{"compound": "KSn4P3O12", "space_group": "R3c", "method": "LAK", "atomic volume [Å^3/atom]": 17.3, "lab value": "volume = 16.74 Å³/atom (293 K, diffraction)"}